Simulation summary

Crystal & Symmetry & System & measured & Method & Remark & Result \\
\hline
orthorhombic CuZr₂Si₄ & Cmcm, orthorhombic & - & - & DFT-PBEsol & - & ΔH_f -0.69 eV atom⁻¹ \\
monoclinic ordered ZnS₀.₂₅Se₀.₇₅ & Cm, monoclinic & (010) surface, 9.8-Å-thick slab & - & r²SCAN+D4+SOC & doubtful: it includes the strain energy of another functional's geometry & surface energy γ 0.54 J/m2 \\
Ag3AsO4 & R3c & - & Ag3AsO4 (P-43n): band gap 1.6 eV (powder) & HSEsol & - & computed band-gap energy 1.26 eV \\
LaZnRhGe2 & I-4m2 & neutral Rh vacancy, 25-atom cell & - & DFT (r2SCAN) & - & density of electronic states g(E) within roughly 0.4 eV on either side of the Fermi level 0.401 states/eV per atom \\
SnGe5 & P21/m & Ga substituting for Sn, 1 in 8 & - & DFT (LDA) & - & density of electronic states g(E) within roughly 0.4 eV on either side of the Fermi level 0.115 states/eV per atom \\
orthorhombic AgPtF₄ & Fmmm, orthorhombic & Hg substituting for Ag, substitution level 1/4 & - & DFT (r2SCAN) & - & substitution energy E_sub -0.63 eV \\
monoclinic iridium monosilicide (IrSi) & P2₁/c, monoclinic & (010) surface, 11.4-Å-thick slab & - & hybrid DFT (HSE06) & - & computed band-gap energy 0.00 eV \\
Pt5Se8Te2 & P-1 & Cl substituting for Se (site 1 of 4), 1 in 16 & - & rVV10 & - & density of electronic states g(E) within roughly 0.4 eV on either side of the Fermi level 0.371 states/eV per atom \\
hexagonal La2O3 & P-3m1 & (10-11) surface, 8.9 Å film & - & DFT-PBEsol & - & ionization potential (IP) 2.36 eV \\
monoclinic GaFe₂ & P2₁/m, monoclinic & - & - & hybrid DFT (HSE06) & - & net magnetization 1.84 μ_B/atom \\
BaAgBi & P4/nmm & (100) surface, 12.4 Å film & - & hybrid DFT (HSE06) & - & electron affinity χ 3.04 eV \\
AgCd2AlS4 & I-42m & Hg substituting for Al, 1 in 4 & - & hybrid DFT (HSE06) & - & computed widest DOS gap near the Fermi level E_F 1.771 eV; computed HOMO-LUMO gap 0.000 eV; largest local magnetic moment (spin contribution) 0.122 μB \\
KMnCl3 & P4/mbm & - & - & PET-OMat-S (machine-learned potential) & not the ground state & elastic stiffness c44 15.69 GPa; Hill-averaged Poisson ratio 0.304; longitudinal acoustic velocity (polycrystalline average) 4.436 km s⁻¹; polycrystalline transverse sound velocity 2.352 km s⁻¹; elastic Debye temperature θ_D 266.1 K \\
hexagonal V₂CGe & P6₃/mmc, hexagonal & (112̄0) surface, 5.9-Å-thick slab & - & HSEsol & - & density of electronic states g(E) within roughly 0.2 eV on either side of the Fermi level 0.434 states/eV per atom \\
monoclinic ordered In₀.₈₇₅Ga₀.₁₂₅Te₀.₅Se₀.₅ & Pm, monoclinic & - & - & PET-MAD-S 1.6+D3(BJ) (machine-learned potential) & - & bulk modulus 27 GPa \\
trigonal Mo₂BaO₆ & P3̄1m, trigonal & - & - & PBEsol+DMFT & - & largest long-lived d-shell local moment in the paramagnetic state 0.604 μB; largest instantaneous d-shell magnetic moment 1.659 μB; QP mass enhancement 1.719 \\
TiFe2Co5 & I4/mmm & - & - & DFT-PBEsol & - & lowest zone-center optical phonon frequency (negative if imaginary) 173.1 cm-1 \\
monoclinic BiPb₂ScO₆ & P2₁/c, monoclinic & Ge substituting for Bi, substitution level 1/4 & - & hybrid DFT (HSE06) & - & computed widest DOS gap near the Fermi level E_F 2.081 eV; computed HOMO-LUMO gap 0.000 eV \\
Pt3Cu4Sn & P-1 & - & - & vdW-DF-cx & - & density of electronic states g(E) within roughly 0.4 eV on either side of the Fermi level 0.342 states/eV per atom \\
orthorhombic GaV₃N & Cmcm, orthorhombic & neutral Ga monovacancy, 30-site supercell, all Δμ = 0 relative to the elemental phases & - & SOGGA & doubtful: it includes the strain energy of another functional's geometry & E_form 3.08 eV \\
layered lithium niobite & - & Fe substituting for Nb, substitution level 1/8 & - & DFT-PBEsol & - & net spin magnetic moment per cell 2.999 μB; largest local magnetic moment (spin contribution) 2.941 μB \\
rhombohedral Ta₂BaAs₂O₁₁ & R3̄m, rhombohedral & Nb substituting for Ta, Nb doping level: 12.5% & - & HSEsol & - & computed widest DOS gap near the Fermi level E_F 4.296 eV; computed HOMO-LUMO gap 4.296 eV \\
tetragonal Pd₄Sr₂As₃ & I4̄m2, tetragonal & - & - & r²SCAN+SOC & - & density of electronic states g(E) within roughly 0.4 eV on either side of the Fermi level 0.398 states/eV per atom \\
rhombohedral WTl₃O₃F₃ & R3, rhombohedral & - & - & r²SCANh & - & computed band-gap energy 4.24 eV \\
orthorhombic ordered In₀.₂₅Al₀.₇₅Sb₀.₂₅As₀.₇₅ & Pmm2, orthorhombic & - & - & PBEsol0 & - & computed band-gap energy 1.98 eV \\
orthorhombic Al₁₀Cu₂Pt₃Ag & Amm2, orthorhombic & - & - & MACE-MPA-0 (machine-learned potential) & - & modulus of rigidity (Hill average) 22.63 GPa; Young's modulus (Voigt–Reuss–Hill average) 63.59 GPa; maximum phonon frequency at Γ (simulation cell) 339.6 cm-1; E_mix (ref. Ag₂CuAl₅ and Pt₂CuAl₅, both Cmmm) 0.752 meV per atom; Hill-averaged Poisson ratio 0.405; longitudinal acoustic velocity (polycrystalline average) 4.351 km s⁻¹ \\
cubic SrBaNaO₆At & F4̄3m, cubic & - & - & DFT-PBEsol & doubtful & reciprocal of the direction-averaged inverse hole effective mass 1.444 m₀ \\
rhombohedral ZnAg₂La & R3̄m, rhombohedral & (112̄0) surface, 6.9-Å-thick slab & - & DFT-PBEsol & - & surface energy γ 1.03 J/m2 \\
orthorhombic RhScGe & Pnma, orthorhombic & (010) surface, 8.2-Å-thick slab & - & DFT-PBEsol & - & WF 4.14 eV \\
tetragonal AlMn₃V₂ & P4/mmm, tetragonal & (110) surface, 8.1-Å-thick slab & - & r²SCAN+rVV10 & doubtful & WF 4.66 eV \\
cobalt distannide (CoSn₂) & - & (100)-oriented film, t ≈ 13 Å, outermost Sn atoms replaced with Ge & - & hybrid DFT (HSE06) & - & WF 4.63 eV \\
orthorhombic ReVW₂S₈ & Pmm2, orthorhombic & P substituting for S (site 4 of 4), substitution level 1/16 & - & r²SCAN+D3(BJ) & - & length of lattice vector a 3.152 Å; b lattice parameter 12.17 Å; unit cell dimension c 5.464 Å; ⟨d_NN⟩ (dopant site, 3-fold coordination) 2.359 Å; relative variation of the volume per atom -0.601 % \\